C [Fd-3m] by DFT (r2SCAN) -> theoretical band gap 4.36 eV [measured: band gap = 5.33 eV (diamond, indirect)]
Cs2CdGe3S8 [P2_12_12_1], lattice parameters and atomic positions from r2SCAN+rVV10 by r2SCAN0 -> theoretical band gap 4.33 eV [measured: band gap = 3.38 eV (orthorhombic)]
Cd4As2Br3 [Pa-3] by r2SCAN+D4 -> lattice constant a 12.667 Å [measured: a = 12.625 Å (150 K, diffraction)]
defect chalcopyrite HgIn2Te4 [I-4], lattice parameters and atomic positions from r2SCAN+rVV10 by hybrid DFT (HSE06) -> theoretical band gap 1.26 eV [measured: band gap = 0.86 eV]
rock-salt LiCl [Fm-3m] by optB86b-vdW (remark: without LO-TO splitting) -> top optical phonon 204 cm⁻¹ [measured: LiCl (Fm-3m): highest zone-centre phonon = 201 cm⁻¹ (film, far-infrared transmission)]
CsCl-type thallium monobromide, lattice parameters and atomic positions from r2SCAN+rVV10 by DD-r2SCANH with spin-orbit coupling -> theoretical least direct gap 2.83 eV [measured: smallest direct gap = 3.05 eV (optical)]
beta-lithium metagallate by DFT (PBEsol) -> electronic permittivity 3.36 [measured: electronic permittivity = 2.931 (along b, ellipsometry)]
AlB2-type CrB2 [P6/mmm] by HSEsol -> isotropic shear modulus 222 GPa, isotropic Young's modulus 518 GPa, isotropic Poisson's ratio 0.166, elastic constant C11 677 GPa, elastic constant C12 120 GPa, elastic constant C13 95.1 GPa [measured: shear modulus = 175 GPa (single crystal, 300 K, rectangular parallelepiped resonance), Young's modulus = 540 GPa, Poisson's ratio = 0.207 (300 K, Hill average of measured elastic constants), C11 = 583.7 GPa (single crystal, 300 K, rectangular parallelepiped resonance), C12 = 117.3 GPa (single crystal, 300 K, rectangular parallelepiped resonance), C13 = 119.7 GPa (single crystal, 300 K, rectangular parallelepiped resonance)]
NbMn2 [P6_3/mmc] by AM05 -> lattice constant a 4.749 Å, lattice constant c 7.787 Å [measured: a = 4.88, c = 7.98 Å (C14 Laves, MgZn2-type, 100 K, single crystal XRD)]
defect chalcopyrite cadmium gallium sulfide by B3LYP -> volume 24.3 Å³ per atom [measured: volume = 22.37 Å³/atom (diffraction)]
Li2B4O7 (LB4) [I4_1cd] by rev-vdW-DF2 -> lattice constant a 9.476 Å, lattice constant c 10.407 Å [measured: a = 9.479, c = 10.29 Å (298 K, X-ray diffraction)]
trirutile-type magnesium ditantalate by PBE+D3 -> volume 11.5 Å³ per atom [measured: volume = 11.38 Å³/atom (diffraction)]